DFT results

| Formula | Space group | Case | observed | Functional | Remark | Result |
|---|---|---|---|---|---|---|
| C28H30O2S2 | P-1 | at 4 GPa | - | SCAN+rVV10 | - | theoretical direct band gap 0.703 eV |
| cubic Ru2FeAl | Fm-3m, no. 225 | moments at tetrahedral angles | - | HSE | doubtful | energy relative to the FM-initialized state 83.81 meV per Fe atom |
| monoclinic In3Ga2N5 | C2/m, no. 12 | - | - | HSE | - | theoretical direct band gap 1.700 eV |
| trigonal Hf4ZrS8Te2 | P3m1, no. 156 | - | - | rVV10 | - | density of states within about 0.4 eV of the Fermi energy 0.257 states/eV per atom; G_VRH 22.26 GPa; Young's modulus (Voigt–Reuss–Hill average) 55.48 GPa; elastic stiffness c11 115.0 GPa; elastic stiffness c12 24.48 GPa; elastic stiffness c13 11.89 GPa |
| tetragonal Hf2FePdP2 | P-4m2, no. 115 | - | - | r²SCAN | - | formation energy -0.79 eV/atom |
| SbS2 | C2/m | - | - | HSE06+D3 | - | theoretical VBM–CBM gap 1.47 eV |
| Ta6WMo | I4/mmm | -0.5% biaxial strain in the (110) plane | - | EAM (force field) | - | V/N 17.3 Å3/atom |
| trigonal SrHfP2O8 | P-3, no. 147 | - | - | GGA-PBEsol | - | extinction coefficient at 193 nm 0.559 |
| rhombohedral Au2NiSn | R3m, no. 160 | +3.6% shear, axes [1-100] and [0001] | - | r2SCAN+SOC | - | density of states within about 0.2 eV of the Fermi energy 0.529 states/eV per atom; avg. Fermi velocity vF 6.369 10⁵ m/s |
| cubic Fe3Ge | Fm-3m, no. 225 | biaxially strained by +2% in the (110) plane, cell otherwise fixed | - | PBEsol+DMFT | - | largest long-lived d-shell local moment in the paramagnetic state 2.374 Bohr magnetons; max. instantaneous d moment 2.624 Bohr magnetons |
| monoclinic ZnMgSe2 | Cm, no. 8 | Cm configuration | - | HSE | - | theoretical VBM–CBM gap 2.86 eV |
| triclinic HfZr2S2Te3Se | P1, no. 1 | 44% unlike-species pairs, Cm ordering | - | HSE06+D3(BJ) | - | theoretical VBM–CBM gap 0.00 eV |
| tetragonal Ba2Y2Si2O | I4/mmm, no. 139 | - | - | MACE-MPA-0+D3(BJ) (machine-learned potential) | - | elastic stiffness c44 30.02 GPa; νH 0.244; longitudinal wave velocity of the polycrystalline aggregate 4.755 km s⁻¹; vt (polycrystal) 2.765 km s⁻¹; θD from the mean sound velocity 306.2 K |
| V6TeSe | P3 | - | - | LDA | - | density of states within about 0.4 eV of the Fermi energy 0.663 states/eV per atom |
| trigonal BAl3SbAs3 | P3m1, no. 156 | - | - | r2SCAN+D3(BJ) | - | density of states within about 0.2 eV of the Fermi energy 0.062 states/eV per atom |
| NiAs-type BaO | P63/mmc | -3% biaxial strain in the (10-10) plane | unstrained BaO (halite type, Fm-3m): density = 6.02 g/cm³ | HSE | - | unit cell dimension c 6.396 Å; D_calc 6.455 g/cm³; mean NN distance 2.676 Å; min. Ba–1NN distance 2.676 Å; largest Ba–ligand distance in the first coordination shell 2.760 Å; strain component in the direction normal to (10-10) 2.725 % |
| hexagonal MgPtGa | P6_3/mmc, no. 194 | - | - | RPA@r2SCAN | - | formation energy -0.70 eV/atom |
| orthorhombic LaTaN2O | Fmmm, no. 69 | +1% (100) biaxial strain | - | r²SCAN | - | V/N 13.3 Å3/atom |
| Co3Sn2Sb | P4/mmm | - | - | PET-OMat-S (machine-learned potential) | - | formation energy 0.20 eV/atom |
| orthorhombic Ru2Co3Rh | Pmm2, no. 25 | - | - | MACE-MPA-0 (machine-learned potential) | - | V/N 12.7 Å3/atom |
| tetragonal MgK2SnS4 | P-42m, no. 111 | using the MgAg2SnS4 cell parameters | - | GGA-PBEsol | - | theoretical direct band gap 1.517 eV |
| monoclinic Ga5N3As2 | C2, no. 5 | - | - | r²SCAN | - | median ħω of optical transitions 5.230 eV |
| Al2Ti2O7 | C2/m | - | - | SevenNet-l3i5 (machine-learned potential) | - | lowest zone-center optical phonon frequency (negative if imaginary) -195.5 cm^-1 |
| monoclinic Al2IBr | C2/m, no. 12 | using the Ga2IBr cell parameters | - | GW (G0W0@PBEsol) | - | theoretical direct band gap 1.514 eV |
| In2Ga2STe3 | P3m1 | - | - | r2SCAN+D3(BJ) | - | me* 0.13 m₀ |
| SrAgSb | P-6m2 | - | SrAgSb (P63/mmc): volume = 27.93 Å³/atom (diffraction) | PBEsol+D3(BJ) | - | V/N 26.0 Å3/atom |
| Ba3HfSnO7 | I4mm | - | - | GW (G0W0@r2SCAN) | - | theoretical direct band gap 4.970 eV |
| hexagonal ZrTaCrC | P-6m2, no. 187 | - | - | TPSS | - | theoretical VBM–CBM gap 0.00 eV |
| Mo3MnIn2C2 | P3m1 | - | - | r²SCAN | - | formation energy -0.06 eV/atom |
| monoclinic LiH4PCO3 | P2_1/c, no. 14 | +1.2% axial strain in the [010] direction | - | r2SCAN+D3(BJ)-ATM | doubtful: the cell may not be fully relaxed | directional harmonic mean hole mass ⟨1/mh*⟩⁻¹ 3.958 m₀; strain energy per atom 0.124 meV/atom; longitudinal stress in uniaxial tension (+) or compression (−) 0.319 GPa |
| Zr8Rh | I4/mmm | on the lattice of Nb8Rh | - | PBEsol+DMFT | - | largest long-lived d-shell local moment in the paramagnetic state 0.039 Bohr magnetons; max. instantaneous d moment 1.223 Bohr magnetons; m*/m_band 1.005 |
| hexagonal RhCo7 | P-6m2, no. 187 | - | - | GGA-PBEsol | - | V/N 10.9 Å3/atom |